Task: estimate the PBE result for w-boron nitride [P63mc] (at 4 GPa).
Answer: unit-cell parameter a 2.544 angstrom, c lattice constant 4.206 angstrom, mass density 3.497 g/cm^3, average nearest-neighbor distance 1.561 angstrom, smallest first-neighbour distance of nitrogen 1.561 angstrom and largest N–ligand distance in the first coordination shell 1.575 angstrom
In the lab, BN (w-BN, P63mc) at ambient pressure shows a = 2.55, c = 4.213 Å (298 K, X-ray structural analysis). In the lab, BN (wurtzite, P63mc) at ambient pressure shows a density of 3.49 g/cm³ (296 K).

Q: What does MACE-MPA-0 (machine-learned potential) give for Fe [Im-3m] (-1.6% biaxial strain in the (001) plane)?
A: The mean atomic volume is 11.7 A^3/atom.
In the lab, unstrained Fe (Im-3m) shows a volume of 11.76 Å³/atom (298 K, diffraction).

Task: estimate the MACE-MPA-0 (machine-learned potential) result for hexagonal ordered W0.5Mo0.5Ru3 [P-6m2].
Answer: elastic constant C44 138.4 GPa, Poisson's ratio (Voigt–Reuss–Hill average) 0.285, isotropic aggregate VP 6.514 km s⁻¹, shear sound speed (polycrystalline) 3.569 km s⁻¹ and Debye temperature from elastic constants 486.0 K

Task: estimate the PBE result for Pb3SnTi2O9 [P4/mmm].
Answer: formation energy from the elements -1.95 eV/atom

Q: What does PBEsol give for trigonal ordered ZrGe0.75Sn0.25 [P3m1] (-1.2% biaxial strain parallel to (0001))?
A: The mean atomic volume is 21.1 A^3/atom.

Task: estimate the PBE result for rutile-type iron difluoride (remark: doubtful: it relaxed to a cell whose proportions differ from the given one's by over 8%).
Answer: mean atomic volume 12.6 A^3/atom
Measurements on it find a volume of 12.17 Å³/atom (diffraction).

Task: estimate the PBE result for monoclinic Ni8CoFe2Mn [C2/m] (+2% [100] uniaxial strain, lateral dimensions fixed).
Answer: electronic density of states near the Fermi level (within about 0.4 eV) 0.881 states/eV per atom, spin polarisation in the vicinity of the Fermi level -41.32 %, maximum local spin moment 3.245 μ_B, strain energy 4.436 meV atom⁻¹ and uniaxial normal stress (compression negative) 6.133 GPa

Task: estimate the PET-OMat-S (machine-learned potential) result for InGa3Al2N6 [Cm] (+3.38% shear strain between [100] and [010]).
Answer: strain energy 4.167 meV atom⁻¹ and stress in shear 3.303 GPa

Task: estimate the PBE+U result for orthorhombic TiO2 (titanium(IV) oxide) [Pnma].
Answer: computed min. direct gap 3.644 eV
As measured, TiO2 (anatase, I41/amd) has a smallest direct gap of 3.98 eV (experiment quoted from earlier work).

Task: estimate the LDA result for Fe2SeTe [P4mm] (-2.4% biaxial strain in the (001) plane).
Answer: mean atomic volume 17.8 A^3/atom

Q: What does GLLB-SC give for monoclinic Ge2Bi2Te5 [Cm] (+3% biaxial strain parallel to (010))?
A: The computed min. direct gap is 0.929 eV.

Q: What does SevenNet-0 (machine-learned potential) give for hexagonal AlTi2N [P63/mmc] (+1% biaxial strain parallel to (10-10))?
A: The strain energy is 1.784 meV atom⁻¹ and the ⟨σ∥⟩ (tension positive) is 2.132 GPa.